{"formula": "trigonal Nb₂WS₄Te₂", "sg": "P3m1, trigonal", "xc": "r2SCAN-L", "remark": "doubtful: it includes the strain energy of another functional's geometry", "ΔEf [eV/atom]": -0.80}
{"formula": "Hg8Te3Se5", "sg": "Cm", "xc": "r2SCAN+rVV10", "cell volume per atom [Å^3/atom]": 30.4}
{"formula": "TaNb3Mo3Al", "sg": "R3", "xc": "OFR2", "electronic density of states near the Fermi level (within about 0.2 eV) [states/eV per atom]": 0.614}
{"formula": "UVC2", "sg": "Pnma", "case": "+1.5% uniaxial strain along [001]", "xc": "rMS-RPBEl", "computed energy band gap [eV]": 0.00}
{"formula": "tetragonal NdCuGa₃", "sg": "I4mm, tetragonal", "xc": "GGA-PBEsol", "unit-cell edge length a [Å]": 4.175, "lattice parameter c [Å]": 10.36, "theoretical density [g/cm^3]": 7.669, "mean distance to the closest neighbouring atom [Å]": 2.535, "observed": "a = 4.191, c = 10.409 Å (200 K, diffraction)"}
{"formula": "rhombohedral Nb₃Ru₃Ga₂", "sg": "R3m, rhombohedral", "xc": "r2SCAN+SOC", "ΔEf [eV/atom]": -0.37}
{"formula": "Hf2ZrTiSi4", "sg": "Pm", "case": "-4.5% uniaxial strain along [100], other dimensions held", "xc": "revTPSS", "electronic density of states near the Fermi level (within about 0.2 eV) [states/eV per atom]": 0.236}
{"formula": "orthorhombic Ir₇Pt", "sg": "Fmm2, orthorhombic", "case": "under uniaxial strain of +3% in the [001] direction", "xc": "PET-OMAD-S (machine-learned potential)", "strain energy [meV atom⁻¹]": 16.47, "longitudinal stress in uniaxial tension (+) or compression (−) [GPa]": 11.42}
{"formula": "Pb5C2Ge3", "sg": "R3m", "xc": "GGA-PBEsol", "cell volume per atom [Å^3/atom]": 26.1}
{"formula": "orthorhombic B₄P₃As", "sg": "Amm2, orthorhombic", "xc": "GFN1-xTB (tight binding)", "computed minimum direct energy gap [eV]": 1.844}
{"formula": "orthorhombic LaPt₂P", "sg": "Cmmm, orthorhombic", "xc": "r²SCAN", "cell volume per atom [Å^3/atom]": 19.6}
{"formula": "fluorite-type LaH2", "sg": "Fm-3m", "xc": "DFT-LDA", "bulk elastic modulus [GPa]": 70, "observed": "bulk modulus 66.7 GPa (at room temperature, by high-pressure x-ray diffraction)"}
{"formula": "cubic USn", "sg": "Pm-3m, cubic", "xc": "GGA-PBEsol", "remark": "without LO-TO splitting", "ω_max(Γ) [1/cm]": 132}
{"formula": "NiAs-type BeSe", "case": "2 GPa", "xc": "GGA-PBEsol", "harmonic mean of the directional hole effective masses [m₀]": 0.386}
{"formula": "AlBiS", "sg": "Pnma", "xc": "r²SCAN", "cell volume per atom [Å^3/atom]": 26.9}
{"formula": "orthorhombic TiPd martensite", "case": "under uniaxial strain of +0.5% in the [001] direction", "xc": "r2SCAN+SOC", "electronic density of states near the Fermi level (within about 0.2 eV) [states/eV per atom]": 1.032, "mean carrier speed at the Fermi energy [10⁵ m/s]": 3.227}
{"formula": "tetragonal Sn₄SSeTe₂", "sg": "P4/mmm, tetragonal", "xc": "r²SCAN", "theoretical density [g/cm^3]": 5.951, "mean distance to the closest neighbouring atom [Å]": 3.046, "unit-cell edge length a [Å]": 4.362, "lattice parameter c [Å]": 12.34, "average distance from the Sn site to its 6 nearest neighbors [Å]": 3.085}
{"formula": "tetragonal Ti₂Au₂AlTl", "sg": "P-4m2, tetragonal", "xc": "DFT-LDA", "bulk elastic modulus [GPa]": 133}
{"formula": "monoclinic BaCaGeS₄", "sg": "P2₁/m, monoclinic", "xc": "r²SCAN", "cell volume per atom [Å^3/atom]": 25.7}
{"formula": "rhombohedral Hf₂Mo₃", "sg": "R-3m, rhombohedral", "xc": "r²SCAN", "theoretical density [g/cm^3]": 12.17, "mean distance to the closest neighbouring atom [Å]": 2.751, "unit-cell edge length a [Å]": 4.599, "lattice parameter c [Å]": 14.41, "average distance from the Hf site to its 14 nearest neighbors [Å]": 3.028}
{"formula": "hexagonal Hf₃Zr₃GeSi₂", "sg": "P-62m, hexagonal", "case": "biaxially strained by +1.5% in the (11-20) plane", "xc": "GGA-PBEsol", "electronic density of states near the Fermi level (within about 0.2 eV) [states/eV per atom]": 0.632, "strain energy [meV atom⁻¹]": 6.547, "direction-averaged in-plane stress σip (positive for tension) [GPa]": 3.421}
{"formula": "cubic Pd₇Cd", "sg": "Fm-3m, cubic", "case": "biaxially strained by -1.2% in the (110) plane", "xc": "r²SCAN", "electronic density of states near the Fermi level (within about 0.2 eV) [states/eV per atom]": 1.327, "strain energy [meV atom⁻¹]": 3.200, "direction-averaged in-plane stress σip (positive for tension) [GPa]": -2.812}
{"formula": "orthorhombic CdZr₃O", "sg": "Cmcm, orthorhombic", "xc": "PET-MAD-S 1.6 (machine-learned potential)", "bulk elastic modulus [GPa]": 120}
{"formula": "AlB2-type CrB₂", "sg": "P6/mmm, hexagonal", "case": "biaxially strained by +3% in the (0001) plane", "xc": "BEEF-vdW", "remark": "doubtful", "cell volume per atom [Å^3/atom]": 8.0, "observed": "unstrained CrB2 (P6/mmm): volume 7.82 Å³/atom (diffraction)"}